Compound & Space group & Functional & Volume [Å³ per atom] & measured \\
\hline
Sr[B(OH)4]2 & No. 126 & r2SCAN+rVV10 & 9.2 & - \\
Li2ZrBr6 & P-31c & r2SCAN & 27.1 & - \\
Cs2VMnH6 & Fm-3m & r2SCAN & 14.6 & - \\
Co3Ti3SbTe3 & No. 160 & r2SCAN+rVV10 & 19.5 & - \\
Si2O3Cl2 & P321 & optB86b-vdW & 22.9 & Si2O3Cl2 (R-3): volume 20.34 Å³/atom (291 K, diffraction) \\
Nb2Mn3Si & P63/mmc & r2SCAN & 13.7 & - \\
Cs4CrP2Te & No. 10 & r2SCAN+rVV10 & 42.9 & - \\
CsGeIBr2 & P4mm & r2SCAN+rVV10 & 35.8 & - \\
CsAlSiS4 & No. 82 & r2SCAN & 28.9 & - \\
KFeHgAs & No. 129 & r2SCAN & 26.2 & - \\
Mn2OCl2 & No. 119 & r2SCAN+U+rVV10 & 20.0 & - \\
orthorhombic LaScO3 & Pnma & HSE06 & 13.2 & volume 13.31 Å³/atom (diffraction) \\
Ta3Ni2C3 & No. 139 & r2SCAN & 11.2 & - \\
ScMn2Ni3Sb3 & Imm2 & r2SCAN & 17.8 & - \\
tetragonal Rb2KInF6 & - & HSE06 & 19.2 & volume 18.76 Å³/atom (270 K, diffraction) \\
NbS2Cl2 & No. 12 & PBE & 26.9 & - \\
Si2H4O(OH)Cl & No. 1 & r2SCAN+D4 & 14.3 & - \\
Mn2Co4GaTe & P4/mmm & r2SCAN & 12.4 & - \\
Mn5NiRhPd & No. 71 & r2SCAN & 14.1 & - \\
yttrium hafnate (Y2Hf2O7) & No. 1 & r2SCAN & 12.8 & - \\
MgZn2-type KAu2 & - & r2SCAN & 22.8 & volume 22.34 Å³/atom (diffraction) \\
NiCoF6 & No. 2 & r2SCAN+U & 11.3 & - \\
Eu4O3Cl2 & P-3m1 & PBE & 22.0 & - \\
FePtOsO6 & No. 149 & r2SCAN+U & 10.8 & - \\
YMnAsO & P4/nmm & r2SCAN & 17.2 & - \\
cubic perovskite potassium metavanadate & - & PBE & 11.2 & KVO3 (Pbcm): volume 15.87 Å³/atom (diffraction) \\
tellurium disulfide (TeS2) & No. 5 & r2SCAN+rVV10 & 27.0 & - \\
Cs4HfS4 & No. 114 & PBE & 40.6 & - \\
CsMnSe2 & No. 119 & r2SCAN+rVV10 & 29.7 & - \\
RbCaIn2P3 & P42/mmc & r2SCAN & 30.2 & - \\
RbCuRu2O6 & No. 2 & r2SCAN+rVV10 & 14.8 & - \\
CrBrCl2 & No. 12 & r2SCAN+U+rVV10 & 23.7 & - \\